First-principles data

| formula | space group | method | remark | energy of formation [eV per atom] | measured |
|---|---|---|---|---|---|
| CuNiSn | P42/mmc | DFT (PBEsol) | - | -0.1 | - |
| ScKS2 | R-3m | rSCAN | doubtful: it includes the strain energy of another functional's geometry | -2.1 | - |
| ZnIn3AsS4 | P1 | r2SCAN+D4 | - | -0.8 | - |
| PdCu | R-3m | RPA@r2SCAN | - | -0.1 | PdCu (Pm-3m): formation enthalpy = -25.3 kJ/mol |